Computed values

## ordered HgSe0.75Te0.25 (space group Cm)
PET-MAD-S 1.6 (machine-learned potential) results
bulk modulus: 43 GPa

## TiPtAl2 (space group Fm-3m), -0.5% uniaxial strain along [110]
PBE results
volume: 15 Å³/atom

## SnSSe (space group P3m1), (0001)-plane biaxial strain: +0.8%
PBE+D3(BJ) results
hole mass (harmonic mean over directions): 0.670 m_e
energy relative to the unstrained cell: 1.148 meV/atom
mean in-plane stress, positive in tension: 1.042 GPa

## PbO, sheet, on the lattice of SnO
r2SCAN results
electron effective mass: 0.42 m_e

## B6Sb (space group R-3m)
LDA results
mean electronic relative permittivity: 8.434
long-wavelength refractive index (mean over directions): 2.904
birefringence (extraordinary less ordinary index): 0.089

## La3Ti2AlO9 (space group P4/mmm), (100)-plane biaxial strain: -1%
PBEsol results
volume: 11 Å³/atom

## KHF2 (space group I4/mcm), +1.5% uniaxial strain along [100], other dimensions held
LDA results
electron effective mass: 0.55 m_e

## CsScNb2O7 (space group P4/mmm)
PBE results
remark: doubtful: it includes the strain energy of another functional's geometry
formation energy: -2.6 eV/atom

## γ-MgH2, (001)-plane biaxial strain: +2%
TPSS results
electron effective mass: 0.43 m_e

## SiTeO4 (space group Cmmm)
PBEsol results
density: 5.546 g/cm³
mean distance to the nearest neighbour: 1.863 Å
lattice constant a: 6.662 Å
lattice constant b: 6.691 Å
lattice constant c: 2.951 Å
mean distance from the Si site to its 6 nearest neighbours: 1.832 Å

## Cd2SSe (space group P4/mmm)
LDA results
density of states within about 0.2 eV of the Fermi level: 0.161 states/eV per atom
mean Fermi velocity: 3.656 10⁵ m/s

## YSc4InN6 (space group Cm), +2% biaxial strain in the (100) plane
HSE06 results
calculated smallest direct gap: 1.664 eV

## hexagonal close-packed La, under uniaxial strain of -2.4% in the [11-20] direction
PBEsol results
remark: doubtful: the k-mesh, or the interpolation on it, may be too coarse
mean distance to the nearest neighbour: 3.570 Å
shortest distance from La to its first shell of neighbours: 3.570 Å
longest distance from La to its first shell of neighbours: 3.667 Å

## SrCaHf2O6 (space group P4/mmm)
PBE results
electron effective mass: 0.50 m_e

## CrTiMoN3 (space group P3m1), lattice parameters set to CrTiZrN3 values
r2SCAN results
calculated band gap: 0.0 eV

## Ca2CuO2Br2, sheet, +0.8% biaxial strain in its plane
PBEsol results
density of states within about 0.2 eV of the Fermi level: 0.126 states/eV per atom
energy relative to the unstrained cell: 1.516 meV/atom
mean in-plane stress, positive in tension: 1.405 N/m

## NbMo2S3Se3 (space group P3m1)
GFN1-xTB (tight binding) results
density of states within about 0.2 eV of the Fermi level: 0.569 states/eV per atom

## TaZrC2 (space group R-3m)
PBEsol results
density: 10.47 g/cm³
mean distance to the nearest neighbour: 2.253 Å
lattice constant a: 3.208 Å
lattice constant c: 15.81 Å
mean distance from the Zr site to its 6 nearest neighbours: 2.315 Å

## CoPtNi2Si4 (space group Pm)
r2SCAN results
formation energy: -0.5 eV/atom

## ordered Sn1.5Si1.5N4 (space group Pm), (010)-plane biaxial strain: +2.4%
PBEsol results
calculated smallest direct gap: 1.072 eV

## Ag5Ti2F13 (space group C2/m), +1% biaxial strain in the (001) plane
r2SCAN+rVV10 results
calculated smallest direct gap: 2.107 eV

## Al4MgZnO8 (space group F-43m)
HSE06@PBE results
calculated smallest direct gap: 6.139 eV

## rutile TiO2 (space group P4_2/mnm), (100)-plane biaxial strain: -1.5%
PBEsol results
energy relative to the unstrained cell: 4.713 meV/atom
mean in-plane stress, positive in tension: -4.642 GPa

## YGaN2 (space group P3m1), (0001)-plane biaxial strain: -1.2%
HSE06 results
calculated band gap: 2.2 eV

## KZnLaH6 (space group P3m1), +3% shear strain between [0001] and [1-100]
PET-MAD-S 1.6 (machine-learned potential) results
energy relative to the unstrained cell: 1.503 meV/atom
shear stress: 1.411 GPa

## ordered Zr0.5Ti0.5N (space group P4/mmm), under uniaxial strain of -1.5% in the [001] direction
MACE-MPA-0 (machine-learned potential) results
volume: 11 Å³/atom

## ordered SrBr1.5I0.5 (space group P-6m2)
HSE06@PBE results
calculated band gap: 4.2 eV

## t-ZrO2, (001)-plane biaxial strain: +3%
HSE06 results
calculated smallest direct gap: 5.195 eV
measured: ZrO2 (tetragonal, P42/nmc): smallest direct gap 5.87 eV (film, nanostructure, 5 nm layers in Al2O3 nanolaminate, Al2O3 absorption subtracted, optical transmission and reflection)

## TaNbCN (space group P-6), -2% uniaxial strain along [0001]
PBE results
lattice constant a: 5.304 Å
lattice constant c: 5.807 Å
density: 10.56 g/cm³
mean distance to the nearest neighbour: 2.108 Å
shortest distance from C to its first shell of neighbours: 2.115 Å
longest distance from C to its first shell of neighbours: 2.166 Å

## CaF2-type NiSi2
GFN1-xTB (tight binding) results
volume: 15 Å³/atom
measured: volume 13.17 Å³/atom (diffraction)

## Al3Ta3N8 (space group P-6)
LDA results
calculated band gap: 0.6 eV

## SiO2 (space group Fddd), +3.6% axial strain along [001] at fixed cross-section
HSE06@PBE results
calculated smallest direct gap: 7.273 eV
measured: unstrained SiO2 (P42/mnm): optical gap 8.75 eV (single crystal, 290 K, optical absorption threshold)